{"formula": "ilmenite-type manganese metastannate", "case": "at a pressure of 9 GPa", "xc": "PBE0", "maximum local spin moment [μB]": 4.557}
{"formula": "InAlSb2", "sg": "P-4m2, no. 115", "case": "[100] axis strained uniaxially by +1%", "xc": "PET-MAD-S 1.6 (machine-learned potential)", "lowest ω_opt(Γ) (< 0 if imaginary) [cm⁻¹]": 49.26}
{"formula": "La2NiZnO6", "sg": "R-3, no. 148", "case": "uniaxial strain ∥ [0001]: +3%, transverse dimensions constant", "xc": "DFT-PBEsol", "mean nearest-neighbour distance [Å]": 2.012, "distance from nickel to the closest atom in its first coordination shell [Å]": 1.893, "largest Ni–ligand distance in the first coordination shell [Å]": 1.893}
{"formula": "CdMg3S4", "sg": "P3m1, no. 156", "xc": "PET-OMat-S (machine-learned potential)", "atomic volume [Å³/atom]": 23.9}
{"formula": "wurtzite BP", "sg": "P63mc", "case": "-1.5% uniaxial strain along [11-20]", "xc": "DFT-PBE", "remark": "without LO-TO splitting", "maximum zone-center phonon frequency (no LO-TO splitting) [cm⁻¹]": 815, "experiment": "unstrained BP (zinc blende, F-43m): highest zone-centre phonon = 794 cm⁻¹ (300 K, Raman scattering)"}
{"formula": "TaW5Mo2", "sg": "Pm, no. 6", "case": "-1% (010) biaxial strain", "xc": "EAM (force field)", "E(ε) − E(0) [meV per atom]": 5.144, "mean in-plane normal stress in the tension-positive convention [GPa]": -5.222}
{"formula": "K2TaBiO6", "sg": "Fm-3m, no. 225", "xc": "DFT-r2SCAN", "remark": "doubtful", "static εr": 26.2}
{"formula": "SbAlNP", "sg": "R3m, no. 160", "xc": "DFT (LDA)", "atomic volume [Å³/atom]": 16.2}
{"formula": "BiSb3Te6", "case": "2D form", "xc": "revPBE", "ionization potential [eV]": 4.89}
{"formula": "BaCaZr2O6", "sg": "P4/mmm, no. 123", "xc": "SevenNet-l3i5 (machine-learned potential)", "incompressibility [GPa]": 152}
{"formula": "Hf2VC3", "sg": "I4/mmm, no. 139", "xc": "WC", "ΔEf [eV atom⁻¹]": -0.76}
{"formula": "InGaS2", "case": "2D form, uniaxial strain of +1.5% in the sheet plane, transverse to the shortest primitive vector", "xc": "MS2", "remark": "doubtful", "ionization potential [eV]": 6.34}